DFT results

compound  symmetry  case  measured  functional  remark  result
AuRbS2(1 0 0)  P4/mbm  15.3 Å film  -  DFT-PBEsol  -  electron affinity 4.4 eV
AlIn2BSb4  Cm  -  -  DFT (r2SCAN)  -  formation enthalpy 0.1 eV atom⁻¹
RhLa6Te2  P-62m  Te-site Br (BrTe), 25% Br  -  DFT (r2SCAN)  -  lattice constant a 8.870 Å; length of lattice vector c 4.024 Å; average nearest-neighbor distance at the 9-coordinate dopant site 3.382 Å; atomic volume change ΔΩ/Ω0 -1.244 %
Pt5Mn  Cmmm  -  -  DFT (r2SCAN)  doubtful: it includes the strain energy of another functional's geometry  formation enthalpy -0.4 eV atom⁻¹
scheelite-type VYO4  I4_1/a  vanadium-site Pd (Pd_V), 1 in 8  -  r²SCAN+rVV10  -  substitution energy E_sub 10.8 eV
SnIrSe(1 0 0)  P2_1/c  11.8 Å film  -  N12-SX  -  electron affinity 3.6 eV
L10 CuAu  -  Cu-site Co (CoCu), 1 in 16  -  optB88-vdW  -  density of states within about 0.4 eV of the Fermi energy 0.375 states/eV per atom; net spin magnetization integrated over the cell 1.469 Bohr magnetons; largest single-site spin moment (m_max) 1.534 Bohr magnetons
NiIrSe4  C2/m  Se-site Cl (ClSe) (next to 2 Ir and 1 Ni), 1 in 24  -  rVV10  -  substitution energy E_sub -0.6 eV
TiMnPd6  P4/mmm  neutral Ti vacancy, 32-atom cell  -  DFT (r2SCAN)  -  avg. 1NN radial relaxation around the defect (+ outward, − inward) 0.005 Å; maximum host-atom displacement 0.011 Å
Pd5Se2  P-1  Se-site P (PSe), 1 in 8  -  hybrid DFT (HSE06)  -  density of states within about 0.4 eV of the Fermi energy 0.389 states/eV per atom
α-cristobalite GeO2  -  Ge-site Pt (PtGe), 1 in 8  undoped GeO2 (rutile, P42/mnm): band gap 4.68 eV (10 K, optical absorption)  DD-RSH-CAM  doubtful  calculated maximum bandgap in the neighbourhood of the Fermi energy 4.699 eV
Cr4Mo3V2(10-10)  P-3m1  10.9 Å film  -  DFT (r2SCAN)  -  ⟨dNN⟩ 2.451 Å; film thickness measured between the outermost atomic centers 9.568 Å; minimum interatomic distance 2.266 Å
InScY2N4  Cmmm  neutral In vacancy defect (VIn), 32-atom cell, from the pure elements  -  SCAN+rVV10  doubtful: it includes the strain energy of another functional's geometry  formation enthalpy 4.7 eV
AlGa5InSb7  Cm  neutral Sb vacancy defect (VSb) (site 4 of 7), 28-atom cell, from the pure elements  -  PET-OMat-S (machine-learned potential)  -  formation enthalpy 1.9 eV
Ge9C  Cm  neutral Ge vacancy defect (VGe) (site 4 of 5), 30-atom cell, Ge-rich  -  DFT-PBEsol  -  formation enthalpy 2.0 eV
RuFe5Ti3Si3  Imm2  -  -  HISS+SOC  -  directionally averaged hole effective mass (harmonic mean) 0.421 m₀; formation energy referenced to the Fm-3m phases of TiFe2Si and TiRu2Si 21.08 meV atom⁻¹